Calculated properties

Y$_5$CuSe$_4$ [C2/m] / r2SCAN / net spin moment 0.00 Bohr magnetons per atom
Ba$_6$PtAu [P$\bar{3}$1c] / r2SCAN / net spin moment 0.06 Bohr magnetons per atom
InOF [Pmn2$_1$] / HSE06 / net spin moment 0.00 Bohr magnetons per atom
Ca5Ge2N6 [C2/c] / r2SCAN+rVV10 / net spin moment 0.00 Bohr magnetons per atom
TiFe$_{14}$Ge [Cmmm] / r2SCAN / net spin moment 2.14 Bohr magnetons per atom
La$_{12}$Sn$_5$S$_{28}$ [P1] / r2SCAN+rVV10 / net spin moment 0.00 Bohr magnetons per atom
Mo2SbS2 [C2/m] / r2SCAN / net spin moment 0.00 Bohr magnetons per atom
Ba$_2$Y$_2$O$_5$ [Ima2] / r2SCAN / net spin moment 0.00 Bohr magnetons per atom
RbAgO [I4/mmm] / r2SCAN / net spin moment 0.00 Bohr magnetons per atom
Ti3Cd3O [Fd-3m] / r2SCAN (remark: the magnetic order is undecided) / net spin moment 0.00 Bohr magnetons per atom
cubic perovskite SrFeO$_3$ [Pm$\bar{3}$m] / r2SCAN+rVV10 / net spin moment 0.78 Bohr magnetons per atom; vs lab value: saturation moment per atom = 0.7 μB (in a saturating field, 4 K, pulsed-field magnetization along [111])
AgTaO$_3$ [R$\bar{3}$c] / r2SCAN / net spin moment 0.00 Bohr magnetons per atom
MnNi$_{14}$Al [P4/mmm] / r2SCAN / net spin moment 0.77 Bohr magnetons per atom
Sc3Sb2Te [Immm] / r2SCAN+rVV10 / net spin moment 0.00 Bohr magnetons per atom
Na$_2$Ti$_2$As$_2$O [I4/mmm] / r2SCAN / net spin moment 0.00 Bohr magnetons per atom
RbReO$_4$ [I4$_1$/a] / r2SCAN+rVV10 / net spin moment 0.00 Bohr magnetons per atom
Lu$_2$Ni$_2$GaGe$_3$ [Amm2] / r2SCAN / net spin moment 0.00 Bohr magnetons per atom
Ti$_2$AlB$_6$ [P6/mmm] / r2SCAN / net spin moment 0.00 Bohr magnetons per atom
Y2Cd3In3 [Pmmm] / r2SCAN / net spin moment 0.00 Bohr magnetons per atom
Ca$_{16}$YZr$_{15}$O$_{48}$ [P$\bar{1}$] / r2SCAN0 / net spin moment 0.01 Bohr magnetons per atom
BaPt$_6$B$_4$ [P$\bar{3}$m1] / r2SCAN / net spin moment 0.00 Bohr magnetons per atom
La$_2$MgO$_2$Se$_2$ [P$\bar{4}$m2] / r2SCAN / net spin moment 0.00 Bohr magnetons per atom
Hf$_3$Be$_2$B$_4$ [C2/m] / r2SCAN / net spin moment 0.00 Bohr magnetons per atom
La12Ni6Pb [Im-3] / r2SCAN+rVV10 / net spin moment 0.00 Bohr magnetons per atom
Ca$_2$GdO$_3$ [P$\bar{3}$m1] / HSE06 (remark: the magnetic order is undecided) / net spin moment 0.00 Bohr magnetons per atom
Ca$_4$ZrTi$_3$Ge$_4$O$_{20}$ [P$\bar{1}$] / r2SCAN / net spin moment 0.00 Bohr magnetons per atom
D03 Fe$_3$Ga / r2SCAN / net spin moment 1.92 Bohr magnetons per atom
Mg$_{15}$PtS$_{16}$ [Im$\bar{3}$m] / r2SCANh / net spin moment 0.00 Bohr magnetons per atom
AgCuHgSnS$_4$ [I$\bar{4}$] / r2SCAN / net spin moment 0.00 Bohr magnetons per atom
CsErZnO$_3$ [Cmcm] / r2SCAN (remark: 4f moments left out) / net spin moment 0.00 Bohr magnetons per atom
Rh2CuZn3 [Cmmm] / r2SCAN / net spin moment 0.00 Bohr magnetons per atom
Mg$_{17}$Al$_{11}$Pb [Cm] / r2SCAN / net spin moment 0.00 Bohr magnetons per atom